formula & symmetry & system & method & remark & result & measured \\
\hline
rhombohedral Na2Hg2CaBi2 & R-3m & - & PBEsol+D3(BJ) & - & calculated band gap 0.00 eV & - \\
tetragonal Zr4MoN4 & I4/m & - & SOGGA & - & energy of formation -1.63 eV/atom & - \\
rhombohedral Al6NAs5 & R3 & - & PBEsol & - & mean electron mass 0.12 m_e & - \\
trigonal Sn6Ge5Si5 & P3m1 & +1% biaxial strain in the (0001) plane & PET-OMat-S+D3(BJ) (machine-learned potential) & - & volume 27.0 Å³/atom & - \\
triclinic Sb4Ta2O11 & P-1 & - & r2SCANh & - & calculated band gap 3.69 eV & - \\
tetragonal NbRu5C4 & P4/mmm & - & PET-OMat-S (machine-learned potential) & - & volume 11.0 Å³/atom & - \\
ScNi2 & Fd-3m & at 2.5 GPa & PBEsol & - & lowest optical phonon at the zone centre (negative if imaginary) 112.3 cm⁻¹ & - \\
tetragonal BaCaO2 & P4/nmm & - & r2SCAN & - & median energy of the optical transitions 7.717 eV & - \\
tetragonal Zr6VCrMn8 & I4/mmm & - & PBEsol & doubtful & volume 14.5 Å³/atom & - \\
monoclinic Ni3PtCu4 & P2/m & - & EAM (force field) & - & bulk modulus 157 GPa & - \\
tetragonal carbon ditelluride & P4_2/mnm & - & GLLB-SC & - & calculated smallest direct gap 2.358 eV & - \\
La4Zn2Mg & R-3m & on the lattice of La4Zn2Al & HSE06 & - & calculated band gap 0.00 eV & - \\
SrAg2SnS4 & I222 & -1.6% uniaxial strain along [010] & HSE06 & - & lattice constant a 6.917 Å; lattice constant b 7.101 Å; lattice constant c 7.869 Å; density 4.728 g/cm³; mean distance to the nearest neighbour 2.518 Å; shortest distance from Sr to its first shell of neighbours 3.211 Å & - \\
hexagonal CdGa2SiO6 & P-6m2 & - & rev-vdW-DF2 & - & density of states within about 0.2 eV of the Fermi level 0.069 states/eV per atom & - \\
Ti4W5 & P-3m1 & +1% biaxial strain in the (10-10) plane & PBEsol & - & volume 15.7 Å³/atom & - \\
cubic Cd3PbTe4 & Pm-3m & on the lattice of Hg3PbTe4 & r2SCAN & - & mean distance to the nearest neighbour 3.107 Å; mean distance from the Cd site to its 6 nearest neighbours 3.107 Å & - \\
orthorhombic Pd4AuCuSn2 & Pmmm & -1.5% biaxial strain in the (001) plane & r2SCAN & - & lattice constant a 3.887 Å; lattice constant b 3.942 Å; lattice constant c 8.365 Å; density 11.96 g/cm³; mean distance to the nearest neighbour 2.769 Å; shortest distance from Sn to its first shell of neighbours 2.765 Å & - \\
tetragonal Mg5Zr3 & I4/mmm & -3% biaxial strain in the (001) plane & MACE-MPA-0 (machine-learned potential) & - & energy relative to the unstrained cell 12.85 meV/atom; mean in-plane stress, positive in tension -3.283 GPa & - \\
monoclinic YSc2GaN4 & Cm & on the lattice of YSc2InN4 & HSE06 & - & calculated band gap 1.75 eV & - \\
monoclinic Cd6S2Se3Te & Pm & -1.6% uniaxial strain along [001] & r2SCAN & - & volume 28.5 Å³/atom & - \\
tetragonal HfAu5Zn4 & P4/mmm & +1% biaxial strain in the (001) plane & PBEsol & doubtful & energy relative to the unstrained cell 1.137 meV/atom & - \\
LiNbO3-type magnesium titanium trioxide & R3c & - & r2SCAN & doubtful & mean electron mass 1.93 m_e & - \\
tetragonal BeCu2SiS4 & I-4 & - & r2SCAN+D3(BJ) & - & volume 16.3 Å³/atom & - \\
rhombohedral CoSc2O & R-3m & -3% uniaxial strain along [0001] & HSE06 & - & volume 13.3 Å³/atom & - \\
V2Al5Fe & Cmmm & - & MACE-MPA-0 (machine-learned potential) & without LO-TO splitting & top optical phonon 330 cm-1 & - \\
tetragonal Ir2Ni4Ga2C & P4/mmm & - & MACE-MPA-0 (machine-learned potential) & - & volume 12.0 Å³/atom & - \\
molybdite (molybdic anhydride) & - & +1.6% biaxial strain in the (100) plane & rev-vdW-DF2 & - & calculated band gap 1.97 eV & unstrained MoO3 (orthorhombic layered, Pnma): band gap 3.0 eV \\
MgTlAlTe4 & I-4 & on the lattice of MgInAlTe4 & HSE06 & - & calculated smallest direct gap 1.521 eV & - \\
Mg2MoO4 & C2/c & - & PBEsol & - & net moment 0.29 μB/atom & - \\
Cd4SSe2Te & I-42m & - & r2SCAN & - & lattice constant a 6.186 Å; lattice constant c 12.34 Å; density 5.397 g/cm³; mean distance to the nearest neighbour 2.620 Å & - \\
rhombohedral BeHg3Te3S & R3m & - & TASK & - & hole mass (harmonic mean over directions) 0.185 m_e & - \\
Rh2O3(III)-type diindium trioxide & - & - & HSE06 & - & calculated smallest direct gap 2.619 eV & In2O3 (cubic, Ia-3): band gap 2.8 eV (direct) \\